PET-OMAD-S (machine-learned potential) predicts that Ag8Ge [I4/mmm] has a shear modulus (Hill average) of 30.82 GPa, a Young's modulus (Hill average) of 84.30 GPa, an elastic constant C11 of 157.2 GPa, an elastic constant C12 of 67.85 GPa, an elastic constant C13 of 93.66 GPa and an elastic constant C33 of 130.3 GPa.
SG4 predicts that ZnIn2GeAs4 [I-42m] has a formation energy of -0.09 eV per atom.
GLLB-SC predicts that RbPbRhF6 [F-43m] (at 6 GPa) has a calculated smallest direct gap of 4.030 eV.
HLE17 predicts that LaAuO2 [Pnnm] (+0.5% biaxial strain in the (010) plane) (remark: doubtful) has an electron effective mass of 8.57 electron masses.
r2SCAN50 predicts that WO3 [P6_322] has a calculated smallest direct gap of 5.457 eV and a median energy of the optical transitions of 8.663 eV. As measured, WO3 (P21/c) has a smallest direct gap of 3.5 eV (direct optical gap, photoelectrochemical).
MACE-MPA-0 (machine-learned potential) predicts that TiTaO4 [I4_1/a] (at 20 GPa) has a volume of 9.6 Å³ per atom.
rev-vdW-DF2 gives K2TiN2 [P-3m1] (+2.4% biaxial strain in the (0001) plane) a calculated band gap of 0.00 eV.
HSE06 gives NaYSSe [R3m] a calculated smallest direct gap of 3.783 eV.
rev-vdW-DF2 predicts that HfSe2 [P6_3/mmc] has a bulk modulus of 37 GPa.
r2SCAN gives LaNi3PtIn6 [Amm2] a volume of 19.4 Å³ per atom.
r2SCAN+rVV10 predicts that VSnTeS2Se [Cm] (on the lattice of NbSnTeS2Se) has a mean distance to the nearest neighbour of 2.493 Å and a mean distance from the V site to its 6 nearest neighbours of 2.568 Å.
HSE06 gives post-perovskite MgGeO3 [Cmcm] (-2% biaxial strain in the (100) plane) a calculated smallest direct gap of 5.006 eV and a median energy of the optical transitions of 13.35 eV. Experiment gives unstrained MgGeO3 (Pbca) an optical gap of 5.68 eV (polycrystal, 295 K, diffuse reflectance).
HSE06 gives GaAl2N3 [Amm2] a calculated band gap of 3.72 eV. In the lab, GaAl2N3 (alloy, P63mc) shows a band gap of 4.87 eV (film, optical transmittance and reflectance).
PET-MAD-S 1.6 (machine-learned potential) predicts that KLaCl4 [P4/mmm] has a formation energy of -2.63 eV per atom.
r2SCAN predicts that Cu4Al [P2_13] has a volume of 12.2 Å³ per atom.
PBEsol predicts that Cd6STe5 [P3m1] has a hole mass (harmonic mean over directions) of 0.142 m_e, a shear modulus (Hill average) of 13.78 GPa, a Young's modulus (Hill average) of 37.38 GPa, an elastic constant C11 of 62.33 GPa and an elastic constant C12 of 35.77 GPa.